Computed values

According to DFT-r2SCAN, KLa2NbO6 in C2/m (+3% biaxial strain in the (010) plane) has a volume per atom of 16.5 Å3/atom. At the DFT-PBEsol level, trigonal zinc hafnium nitride (ZnHfN₂) in P3m1, #156 (at 5 GPa) shows a volume per atom of 11.6 Å3/atom. At the DFT-HSE06 level, hexagonal FeCo₅ intermetallic in P6̄2m, #189 (remark: doubtful: the cell isn't fully relaxed) shows a volume per atom of 11.9 Å3/atom. At the DFT-HSE06 level, tetragonal ordered RbLiTe₀.₇₅Se₀.₂₅ in I4mm, #107 shows a volume per atom of 31.1 Å3/atom. According to DFT-PBEsol, rock-salt MgSe in Fm3̄m, #225 has a volume per atom of 20.2 Å3/atom. At the vdW-DF3-opt2 level, orthorhombic strontium arsenide (SrAs) in Immm, #71 shows a volume per atom of 32.2 Å3/atom. According to DFT-r2SCAN, orthorhombic W₂Ta intermetallic in Cmcm, #63 has a volume per atom of 16.5 Å3/atom. At the r²SCAN+rVV10 level, NiAs-type TiAs (at 8 GPa) shows a volume per atom of 16.6 Å3/atom. According to SCAN+rVV10, wurtzite InP in P63mc (+0.75% uniaxial strain along [1-100]) has a volume per atom of 25.4 Å3/atom. Measurements on unstrained InP (F-43m) find a volume of 25.03 Å³/atom (diffraction). According to rVV10, monoclinic Tl₃TeBr in C2/m, #12 has a volume per atom of 36.9 Å3/atom. According to optB88-vdW, orthorhombic Ba₆ZrSe₅S₃ in Fmm2, #42 has a volume per atom of 36.2 Å3/atom. At the DFT-HSE06 level, rhombohedral Ba₂RhPd intermetallic in R3m, #160 shows a volume per atom of 38.2 Å3/atom. At the optB88-vdW level, TiSnPtS6 in P3m1 shows a volume per atom of 20.7 Å3/atom. According to DFT-r2SCAN, MnP-type RuP has a volume per atom of 13.5 Å3/atom. At the r²SCAN+SOC level, hexagonal ordered W₀.₈Mo₀.₂C in P6̄m2, #187 shows a volume per atom of 10.4 Å3/atom. At the MACE-MPA-0 (machine-learned potential) level, monoclinic Y₄Te₃Se₂S₂ in C2, #5 shows a volume per atom of 29.3 Å3/atom. At the rVV10 level, monoclinic CuSiS₃ in C2/m, #12 shows a volume per atom of 20.5 Å3/atom. According to PET-OMat-S (machine-learned potential), rhombohedral Ir₂Cu₂Pd intermetallic in R3̄m, #166 has a volume per atom of 13.8 Å3/atom. At the MACE-MPA-0 (machine-learned potential) level, orthorhombic tridymite (SiO2) in C2221 (at 1.5 GPa) shows a volume per atom of 14.8 Å3/atom. Measurements on SiO2 (C2221) at ambient pressure find a volume of 15.08 Å³/atom (diffraction). At the SCAN level, tetragonal MgNi₂Ga intermetallic in P4/mmm, #123 shows a volume per atom of 12.3 Å3/atom. According to MACE-MPA-0 (machine-learned potential), orthorhombic SO₃ in Pnma, #62 (remark: doubtful: it relaxed to a cell whose proportions differ from the given one's by over 8%) has a volume per atom of 12.2 Å3/atom. As measured, SO3 (Pna21) has a volume of 14.34 Å³/atom (diffraction). According to HSE12s, L12 TiAl₃ (under uniaxial strain of -0.5% in the [110] direction) has a volume per atom of 15.4 Å3/atom. At the BEEF-vdW level, orthorhombic ordered PbSbO₂Br₀.₅Cl₀.₅ in Amm2, #38 (under uniaxial strain of +1.6% in the [001] direction) shows a volume per atom of 20.9 Å3/atom. At the sX-LDA level, orthorhombic hafnium tin oxide (HfSnO₄) in Cmmm, #65 (at 5 GPa) shows a volume per atom of 11.4 Å3/atom.